Simulation summary

We ran rVV10 on Hf1 Se1 Te1 in P3m1 (under uniaxial strain of +1.2% in the [11-20] direction) (remark: without LO-TO splitting) and found that its highest-frequency Γ mode without LO–TO splitting is 199 1/cm. We ran PBEsol+D3 on RbLiTeF6 in P312 (remark: without LO-TO splitting) and found that its highest-frequency Γ mode without LO–TO splitting is 504 1/cm. We ran DFT (LDA) on H2 N1 Na1 in P-42_1m ((001)-plane biaxial strain: -1.5%, cell clamped out of plane) (remark: without LO-TO splitting) and found that its highest-frequency Γ mode without LO–TO splitting is 3212 1/cm. Measurements on unstrained H2 N1 Na1 (Fddd) find a highest zone-centre phonon of 3258 cm⁻¹ (powder, 295 K, Raman spectroscopy). When Ca1 S2 Se1 Te1 Zn3 in Pmm2 is calculated with DFT (r2SCAN) (remark: without LO-TO splitting), the highest-frequency Γ mode without LO–TO splitting is 317 1/cm. We ran DFT (r2SCAN) on NbAgNi4 in F-43m (remark: without LO-TO splitting) and found that its highest-frequency Γ mode without LO–TO splitting is 400 1/cm. When Mg2Ta2O7 in Fd-3m is calculated with DFT (r2SCAN) (remark: without LO-TO splitting), the highest-frequency Γ mode without LO–TO splitting is 958 1/cm. We ran r2SCAN+D3(BJ) on Hf1 S8 Ti2 Zr1 in P3m1 (remark: without LO-TO splitting) and found that its highest-frequency Γ mode without LO–TO splitting is 378 1/cm. When Al3 As1 Ga1 N3 in P3m1 ((0001)-plane biaxial strain: -0.8%) is calculated with PET-OMAD-S (machine-learned potential) (remark: without LO-TO splitting), the highest-frequency Γ mode without LO–TO splitting is 698 1/cm. When rutile-type ZrO2 in P42/mnm (at 6 GPa) is calculated with rigid-ion Morse (force field) (remark: without LO-TO splitting), the highest-frequency Γ mode without LO–TO splitting is 968 1/cm. When ZrO2 (monoclinic, P21/c) at ambient pressure is measured, the highest zone-centre phonon is 757 cm⁻¹ (highest Raman-active mode, Raman spectroscopy). When hexagonal gadolinium oxide ((10-10)-plane biaxial strain: -3.6%, cell clamped out of plane) is calculated with DFT (r2SCAN) (remark: without LO-TO splitting), the highest-frequency Γ mode without LO–TO splitting is 523 1/cm. Experiment gives unstrained Gd2O3 (Ia-3) a highest zone-centre phonon of 569 cm⁻¹ (powder, Raman). We ran DFT-PBEsol on Pd1 Sb1 V6 in Pm-3 (remark: without LO-TO splitting) and found that its highest-frequency Γ mode without LO–TO splitting is 265 1/cm. We ran SevenNet-l3i5 (machine-learned potential) on VPd2Au in P4/mmm (remark: without LO-TO splitting) and found that its highest-frequency Γ mode without LO–TO splitting is 260 1/cm. When YGaN2 in R3m (on the lattice of ScGaN2) is calculated with DFT (r2SCAN) (remark: without LO-TO splitting), the highest-frequency Γ mode without LO–TO splitting is 823 1/cm. When V2PdN in P63/mmc is calculated with PET-MAD-S 1.6 (machine-learned potential) (remark: without LO-TO splitting), the highest-frequency Γ mode without LO–TO splitting is 629 1/cm. We ran hybrid DFT (HSE06) on Ge1 Si3 in P2/m (remark: without LO-TO splitting) and found that its highest-frequency Γ mode without LO–TO splitting is 512 1/cm. Measurements on Si0.75Ge0.25 (diamond-type random alloy, Fd-3m) find a highest zone-centre phonon of 502 cm⁻¹ (film, 300 K, Raman scattering). When Br2 H1 Sc1 in P6_3/mmc is calculated with rVV10 (remark: without LO-TO splitting), the highest-frequency Γ mode without LO–TO splitting is 1025 1/cm.